DFT results

At the DFT-LDA level, TiSnSi₂O₈ (#143) (at p = 3 GPa) shows a volume of 16.5 Å^3/atom.
According to DFT-LDA, Sn₂CuO₃ (#129) has a volume of 15.8 Å^3/atom.
At the DFT (PBE) level, ordered Sn₀.₅Ge₀.₅Sb₂Te₄ (#1) shows a volume of 35.0 Å^3/atom.
According to PET-OMAD-S (machine-learned potential), Hf₂CP (#166) has a volume of 14.7 Å^3/atom.
At the PET-OMat-S (machine-learned potential) level, Bi₂FeAlO₆ (#123) shows a volume of 11.1 Å^3/atom.
At the rev-vdW-DF2 level, rock-salt SnTe (Fm-3m) shows a volume of 33.8 Å^3/atom. When it is measured, the volume is 31.11 Å³/atom (diffraction).
According to DFT (PBEsol), HfNb₂N₃ (#123) (at p = 6 GPa) has a volume of 10.6 Å^3/atom.
According to DFT-LDA, ordered ZnS₀.₅Se₀.₅ (#156) (+1.2% (0001) biaxial strain) has a volume of 20.6 Å^3/atom.
According to DFT (PBEsol), PdHg2Zn (Pmm2) has a volume of 17.5 Å^3/atom.
At the SevenNet-l3i5 (machine-learned potential) level, Pb3ZrNb2O9 (P4/mmm) shows a volume of 14.3 Å^3/atom.
According to r2SCAN meta-GGA, BiRuO₃ (#161) has a volume of 12.1 Å^3/atom.
According to PBE+D3(BJ), ordered SnS₀.₅Se₁.₅ (#156) has a volume of 23.7 Å^3/atom.
At the DFT (PBE) level, NiAs-type nickel monotelluride shows a volume of 18.5 Å^3/atom. As measured, it has a volume of 18.45 Å³/atom (diffraction).
At the r2SCAN meta-GGA level, Zr₃Ti₂Si₃ (#193) shows a volume of 17.5 Å^3/atom.
At the PET-OMAD-S (machine-learned potential) level, delta-molybdenum mononitride (#186) shows a volume of 9.8 Å^3/atom. As measured, it has a volume of 10.01 Å³/atom (diffraction).
At the DFT (PBEsol) level, YbMn₂SbBi (#156) (+0.8% axial strain in the [0001] direction) shows a volume of 24.6 Å^3/atom.
At the GFN1-xTB (tight binding) level, ordered GaP₀.₄As₀.₆ (#119) (+0.5% axial strain in the [100] direction) shows a volume of 23.4 Å^3/atom.
At the SevenNet-0 (machine-learned potential) level, ordered Cu₃Sn₀.₅Ge₀.₅ (#25) shows a volume of 13.6 Å^3/atom.
At the GFN1-xTB (tight binding) level, germanium carbide (GeC) (#8) (-1.2% axial strain in the [010] direction) shows a volume of 12.6 Å^3/atom.
At the DFT (PBEsol) level, Mg2Co3Ni3C2 (P4mm) shows a volume of 10.5 Å^3/atom.
At the DFT-LDA level, cobalt ditelluride (CoTe₂) (#194) shows a volume of 21.8 Å^3/atom. In experiments on CoTe2 (Pnnm), the volume is 21.60 Å³/atom (diffraction).
According to DFT-LDA, Ta2VN3 (P-6m2) has a volume of 9.8 Å^3/atom.
At the SevenNet-0 (machine-learned potential) level, Ru₂Ge (#194) (at p = 4.5 GPa) shows a volume of 14.0 Å^3/atom.
According to DFT (PBE), ScGaAl2N4 (P4mm) has a volume of 9.7 Å^3/atom.